PbSe (lead(II) selenide), two-dimensional crystal, two layers, turned 180°, Pb over a hollow | HSE06@PBE (remark: doubtful) | EA 5.50 eV
tetragonal lithium silver tin germanide Li<sub>2</sub>Ag<sub>4</sub>SnGe (#123), 1 + 1 superlattice | LAK (remark: doubtful: it includes the strain energy of another functional's geometry) | ΔE<sub>f</sub> -0.02 eV/atom
rhombohedral indium aluminum gallium oxide In<sub>2</sub>AlGaO<sub>6</sub> (#146), 1 + 1 superlattice | PW91 (remark: doubtful: it includes the strain energy of another functional's geometry) | ΔE<sub>f</sub> -1.97 eV/atom
orthorhombic VWGe<sub>2</sub>Si<sub>2</sub> (#65) | PBEsol | computed E<sub>gap</sub> 0.00 eV
orthorhombic magnesium zinc mercury telluride MgZnHgTe<sub>3</sub> (#44) | r2SCAN | m<sub>e</sub>* 0.10 m_0
CrPCl, sheet, two layers, parallel, P over Cl | HSE06 | net spin moment 0.67 μB per atom
monoclinic Si<sub>3</sub>CSn<sub>2</sub> (#8) | WC | D(E) averaged from about 0.4 eV below to about 0.4 eV above E<sub>F</sub> 0.388 states/eV per atom
BiAsSe2Te, sheet, two layers, parallel, Te over Bi | LDA | computed smallest valence-to-conduction band gap at the same k-point 0.541 eV
TiCrN2 (P4/mmm) | PBEsol | computed E<sub>gap</sub> 0.00 eV
orthorhombic palladium lead germanide Pd<sub>2</sub>PbGe (#31) | PBE | D(E) averaged from about 0.4 eV below to about 0.4 eV above E<sub>F</sub> 0.339 states/eV per atom
orthorhombic BiAlTi2 (Pmma, No. 51) | LDA (remark: doubtful) | atomic volume 18.0 Å^3/atom
GeSb2Te4, sheet, two layers, parallel, Te over Te | TPSS (remark: doubtful) | electron work function 4.15 eV
FeB-type TiSi (Pnma) | PBE (remark: doubtful: it includes the strain energy of another functional's geometry) | ΔE<sub>f</sub> -0.78 eV/atom; vs experimental value: formation enthalpy = -39.2 kcal/mol (298 K)
hexagonal SrPtAl intermetallic (#187) | PET-OMat-S (machine-learned potential) | bulk modulus B<sub>0</sub> 54 GPa
rhombohedral indium aluminum antimonide InAlSb<sub>2</sub> (#160) | PBEsol | atomic volume 31.9 Å^3/atom
tetragonal magnesium cadmium arsenide Mg<sub>2</sub>CdAs<sub>2</sub> (#115) | PW91 | D(E) averaged from about 0.4 eV below to about 0.4 eV above E<sub>F</sub> 0.163 states/eV per atom
tetragonal potassium lithium telluride KLiTe (#129) | LDA | atomic volume 27.6 Å^3/atom; vs experimental value: volume = 30.12 Å³/atom (diffraction)
MoTe2, sheet, two layers, parallel, Te over Te | LDA | bilayer binding energy 0.079 J/m^2
orthorhombic manganese platinum selenide MnPtSe<sub>2</sub> (#51) | PBEsol | D<sub>calc</sub> 9.616 g/cm3 | mean distance to the closest neighbouring atom 2.550 Å | lattice constant a 5.519 Å | b-axis length 3.638 Å | c lattice constant 7.017 Å | mean bond length at the Se site for 6-fold coordination 2.616 Å
InTe (indium(II) telluride), two-dimensional crystal, two layers, parallel, Te over Te | PBE+D3 | EA 3.96 eV
monoclinic palladium platinum arsenide PdPtAs<sub>4</sub> (#5), 2 + 2 superlattice | PBEsol | atomic volume 19.5 Å^3/atom
Ta2Nb2C2TeS (Pmm2), 1 + 1 superlattice | PET-OMAD-S (machine-learned potential) | ΔE<sub>f</sub> -0.39 eV/atom
GeSb2Se4, sheet | MS2 (remark: doubtful) | EA 4.72 eV
tetragonal AgPb intermetallic (#123), 1 + 1 superlattice | PET-OMat-S (machine-learned potential) (remark: doubtful) | bulk modulus B<sub>0</sub> 47 GPa
TiMoSeS (P3m1) | PET-OMAD-S (machine-learned potential) | ΔE<sub>f</sub> -0.86 eV/atom
trigonal yttrium gold tin germanide Y<sub>2</sub>Au<sub>2</sub>SnGe (#156), 1 + 1 superlattice | PBE | atomic volume 22.6 Å^3/atom
rhombohedral Zr<sub>3</sub>CN (#155) | PBEsol | atomic volume 14.6 Å^3/atom
Co2PdPtNi4 (P2/m), 1 + 1 superlattice | PBEsol | D(E) averaged from about 0.4 eV below to about 0.4 eV above E<sub>F</sub> 1.339 states/eV per atom | spin polarisation in the vicinity of the Fermi level -65.07 % | highest spin moment of any atom 1.789 μB
indium gallium selenide InGaSe<sub>2</sub>, two-dimensional crystal, two layers, turned 180°, Se over Se | PBE+D3(BJ) | lattice constant a 3.894 Å | mean distance to the closest neighbouring atom 2.574 Å | thickness between the outermost atoms 13.97 Å | interlayer separation d (center to center) 8.843 Å
2H-barium manganese trioxide (#194) | PBE+U (remark: not the ground state) | net spin moment 0.60 μB per atom
tetragonal CsSnICl<sub>2</sub> (#123) | RPBE | m<sub>e</sub>* 0.10 m_0
TiSe2, sheet, two layers, parallel, Se over a deeper Se | LDA | electron work function 5.62 eV